DFT results

Gd4Rh9Si5 (R-3m)
functional: PBE+U
net magnetic moment μ: 1.6 μ_B/atom

Rh (rhodium metal)
functional: GGA-PBE
remark: doubtful
average volume per atom: 14 A^3/atom
expt.: volume 13.75 Å³/atom (diffraction)

ordered Si0.5Sn0.5 (P6_3mc)
functional: B3PW91
theoretical VBM–CBM gap: 1.2 eV

Pt4S3Se3Te2 (Pm), -1.6% uniaxial strain along [010]
functional: GGA-PBEsol
maximum distance from Pt to its first-shell neighbors: 2.676 Å
average Poisson strain: 0.945 %

Li2AuSb (F-43m), +2.4% uniaxial strain along [111]
functional: MACE-MPA-0 (machine-learned potential)
average volume per atom: 18 A^3/atom
expt.: unstrained Li2AuSb (F-43m): volume 16.71 Å³/atom (diffraction)

WMoSe4 (P-3m1), +3% biaxial strain in the (0001) plane
functional: GFN1-xTB (tight binding)
energy relative to the unstrained structure: 18.30 meV/atom
half-trace of the in-plane stress tensor (compression negative): 4.814 GPa

ordered In0.5GaAl0.5O3 (Cm), at 9 GPa
functional: MACE-MPA-0+D3(BJ) (machine-learned potential)
average volume per atom: 10 A^3/atom

ordered Ge0.5625Si0.4375 (Pm), +1.2% biaxial strain in the (100) plane
functional: Tersoff (force field)
average volume per atom: 22 A^3/atom

TiSi (titanium monosilicide) (Cmmm), +0.8% uniaxial strain along [001]
functional: GGA-PBEsol
remark: without LO-TO splitting
highest phonon wavenumber at q = 0 (without LO–TO splitting): 359 1/cm

Fe5Co4Pt2Ni3 (P4mm)
functional: EAM (force field)
GH: 64.17 GPa
Young's modulus E in the Hill approximation: 173.1 GPa
elastic tensor component C11: 221.6 GPa
elastic tensor component C12: 180.6 GPa
elastic tensor component C13: 172.1 GPa
elastic tensor component C33: 225.0 GPa

MgGeSn2O6 (R3)
functional: MACE-MPA-0 (machine-learned potential)
elastic tensor component C44: 41.60 GPa
νH: 0.351
longitudinal sound velocity vl (polycrystalline): 5.675 km/s
polycrystalline shear wave velocity: 2.721 km/s
elastic Debye temperature θD: 390.9 K

Cd4S2SeTe (R3m), -1% biaxial strain in the (0001) plane
functional: PW91
theoretical VBM–CBM gap: 0.0 eV

NaMgBO3 (C2/c), -0.5% uniaxial strain along [100]
functional: CHGNet 0.3.0 (machine-learned potential)
average volume per atom: 10 A^3/atom
expt.: unstrained NaMgBO3 (C2/c): volume 10.02 Å³/atom (295 K, diffraction)

GaB5N6 (P-62m), -1.6% biaxial strain in the (11-20) plane
functional: r2SCAN+D3(BJ)
average volume per atom: 9 A^3/atom

HfNb2VO8 (Cmmm), +1.6% uniaxial strain along [001]
functional: SevenNet-l3i5 (machine-learned potential)
energy relative to the unstrained structure: 2.539 meV/atom
σ (uniaxial, tension positive): 4.207 GPa

Mo3Cr3Si2 (R32), +3% uniaxial strain along [0001], other dimensions held
functional: GGA-PBEsol
electronic density of states near the Fermi level (within about 0.2 eV): 0.666 states/eV per atom
energy relative to the unstrained structure: 14.27 meV/atom
σ (uniaxial, tension positive): 11.97 GPa

ordered Si0.5Ge2.5N4 (Pm), +3% biaxial strain in the (001) plane
functional: HSE06@PBE
theoretical VBM–CBM gap: 3.0 eV

ordered HfSn0.5Si0.5O4 (I-4m2)
functional: SevenNet-l3i5 (machine-learned potential)
bulk modulus B0: 196 GPa

SnO2 (stannic oxide) (P3_121), -0.5% biaxial strain in the (10-10) plane
functional: GGA-PBEsol
remark: doubtful
reciprocal of the direction-averaged inverse hole effective mass: 3.997 m0

MoSO4 (Cmmm)
functional: GGA-PBEsol
ΔEf: -1.0 eV per atom

ilmenite-type sodium niobium oxide
functional: GGA-PBEsol
ΔEf: -2.6 eV per atom
expt.: NaNbO3 (Pbcm): formation enthalpy -1315.9 kJ/mol (298 K)

ordered PtS0.5Se1.5, nanosheet, -1% biaxial strain in its plane
functional: GGA-PBEsol
remark: doubtful
ionization potential (IP): 5.6 eV

GaAlN2 (Cm), -3.6% biaxial strain in the (100) plane
functional: PW91
theoretical VBM–CBM gap: 3.0 eV

ScTiBiAlO6 (R3), -1.6% biaxial strain in the (0001) plane
functional: GGA-PBEsol
lattice parameter a: 5.305 Å
c: 14.04 Å
D_calc: 6.181 g cm⁻³
mean nearest-neighbour distance: 1.986 Å
shortest Bi–X distance (X in the first shell): 2.301 Å
maximum distance from Bi to its first-shell neighbors: 2.301 Å